Lu6ZnIn5O18 (lutetium zinc indium oxide) in #8 by r2SCANh (remark: the magnetic order is undecided) -> largest site-resolved magnetic moment 0.24 μ_B, saturation magnetization 0.03 T
BaCr(PO4)2 in C2/m by r2SCAN+U (remark: the magnetic order is undecided) -> largest site-resolved magnetic moment 1.78 μ_B, saturation magnetization 0.15 T, energy gain of the FM state over the most stable alternative spin configuration 0.0 meV per magnetic atom
YCoZn11 intermetallic in #12 by r2SCAN+rVV10 -> largest site-resolved magnetic moment 1.34 μ_B, saturation magnetization 0.00 T, magnitude of the spin polarization at the Fermi level 0.00 %, energy gain of the FM state over the most stable alternative spin configuration -11 meV per magnetic atom
Mo4Ti3RhCu24Se32 in #121 by DFT (r2SCAN) (remark: the magnetic order is undecided) -> largest site-resolved magnetic moment 0.25 μ_B, saturation magnetization 0.01 T, magnitude of the spin polarization at the Fermi level 85 %, energy gain of the FM state over the most stable alternative spin configuration 1 meV per magnetic atom
Lu3CoC4 in Immm by DFT (r2SCAN) -> largest site-resolved magnetic moment 1.13 μ_B, saturation magnetization 0.00 T, magnitude of the spin polarization at the Fermi level 0.00 %, energy gain of the FM state over the most stable alternative spin configuration -29 meV per magnetic atom
Cu3Mn(IO3)6 in P-1 by DFT (r2SCAN) (remark: the magnetic order is undecided) -> largest site-resolved magnetic moment 4.08 μ_B, saturation magnetization 0.11 T, magnitude of the spin polarization at the Fermi level 100 %, energy gain of the FM state over the most stable alternative spin configuration -7 meV per magnetic atom
YFeB4 (yttrium iron boride) in #55 by DFT (r2SCAN) (remark: the magnetic order is undecided) -> largest site-resolved magnetic moment 1.62 μ_B, saturation magnetization 0.00 T, magnitude of the spin polarization at the Fermi level 0.00 %, energy gain of the FM state over the most stable alternative spin configuration 0.0 meV per magnetic atom
HfMnSb2 in P-3m1 by DFT-PBEsol -> largest site-resolved magnetic moment 3.07 μ_B, saturation magnetization 0.44 T, magnitude of the spin polarization at the Fermi level 2 %, energy gain of the FM state over the most stable alternative spin configuration 9 meV per magnetic atom
Sc4C in P-3m1 by r2SCAN+rVV10 (remark: the magnetic order is undecided) -> largest site-resolved magnetic moment 0.45 μ_B, saturation magnetization 0.16 T, magnitude of the spin polarization at the Fermi level 21 %, energy gain of the FM state over the most stable alternative spin configuration 0.0 meV per magnetic atom
Cu12RuO16P3 in #8 by DFT (r2SCAN) (remark: the magnetic order is undecided) -> largest site-resolved magnetic moment 0.41 μ_B, saturation magnetization 0.03 T, energy gain of the FM state over the most stable alternative spin configuration -10 meV per magnetic atom
TbTiSi (terbium titanium silicide) in #129 by DFT (r2SCAN) (remark: 4f moments left out) -> largest site-resolved magnetic moment 0.69 μ_B, saturation magnetization 0.04 T, magnitude of the spin polarization at the Fermi level 19 %, energy gain of the FM state over the most stable alternative spin configuration -5 meV per magnetic atom [experiment: ordered moment 8.5 μB (for Tb, give or take 0.3, at 2 K, by neutron diffraction, on a powder)]
HfVO4 (hafnium vanadium oxide) in #13 by r2SCAN+U -> largest site-resolved magnetic moment 0.78 μ_B, saturation magnetization 0.00 T, energy gain of the FM state over the most stable alternative spin configuration -1 meV per magnetic atom
LiNbO3-type OsLiO3 by DFT (r2SCAN) -> largest site-resolved magnetic moment 1.06 μ_B, saturation magnetization 0.00 T, energy gain of the FM state over the most stable alternative spin configuration -246 meV per magnetic atom
TiMn2 intermetallic in #194 by DFT (r2SCAN) -> largest site-resolved magnetic moment 2.85 μ_B, saturation magnetization 0.00 T, magnitude of the spin polarization at the Fermi level 0.00 %
Co6Ni5 intermetallic in #2 by DFT (r2SCAN) -> largest site-resolved magnetic moment 2.01 μ_B, saturation magnetization 1.45 T, magnitude of the spin polarization at the Fermi level 69 %, energy gain of the FM state over the most stable alternative spin configuration 85 meV per magnetic atom
Y17Zr6VO36 in P1 by DFT (r2SCAN) (remark: the magnetic order is undecided) -> largest site-resolved magnetic moment 2.23 μ_B, saturation magnetization 0.03 T, energy gain of the FM state over the most stable alternative spin configuration 0.0 meV per magnetic atom
V3W3B8 (vanadium tungsten boride) in #25 by DFT (r2SCAN) (remark: the magnetic order is undecided) -> largest site-resolved magnetic moment 0.34 μ_B, saturation magnetization 0.00 T, magnitude of the spin polarization at the Fermi level 0.00 %, energy gain of the FM state over the most stable alternative spin configuration -3 meV per magnetic atom
KO2 (potassium oxide) in #71 by DFT (r2SCAN) (remark: the magnetic order is undecided) -> largest site-resolved magnetic moment 0.32 μ_B, saturation magnetization 0.23 T, energy gain of the FM state over the most stable alternative spin configuration 3 meV per magnetic atom
LiNiO2 (lithium nickel oxide) in #12 by r2SCAN+U+rVV10 -> largest site-resolved magnetic moment 0.97 μ_B, saturation magnetization 0.00 T, energy gain of the FM state over the most stable alternative spin configuration -6.4 meV per magnetic atom
NdMnIrSi2 (neodymium manganese iridium silicide) in #119 by DFT (r2SCAN) (remark: 4f moments left out) -> largest site-resolved magnetic moment 3.30 μ_B, saturation magnetization 0.00 T, magnitude of the spin polarization at the Fermi level 0.00 %, energy gain of the FM state over the most stable alternative spin configuration -97 meV per magnetic atom
Hf8Zn7SbF48 in #2 by PBE0 (remark: the magnetic order is undecided) -> largest site-resolved magnetic moment 0.18 μ_B, saturation magnetization 0.01 T
Li4PdCrO6 (lithium palladium chromium oxide) in #5 by r2SCAN+rVV10 (remark: the magnetic order is undecided) -> largest site-resolved magnetic moment 1.67 μ_B, saturation magnetization 0.23 T, energy gain of the FM state over the most stable alternative spin configuration 0.0 meV per magnetic atom
VCr7Sr16Sb8O48 in #87 by r2SCAN+U -> largest site-resolved magnetic moment 2.43 μ_B, saturation magnetization 0.01 T, energy gain of the FM state over the most stable alternative spin configuration -2 meV per magnetic atom
Ga2VO4 (gallium vanadium oxide) in #74 by r2SCAN+rVV10 -> largest site-resolved magnetic moment 2.06 μ_B, saturation magnetization 0.00 T, energy gain of the FM state over the most stable alternative spin configuration -121 meV per magnetic atom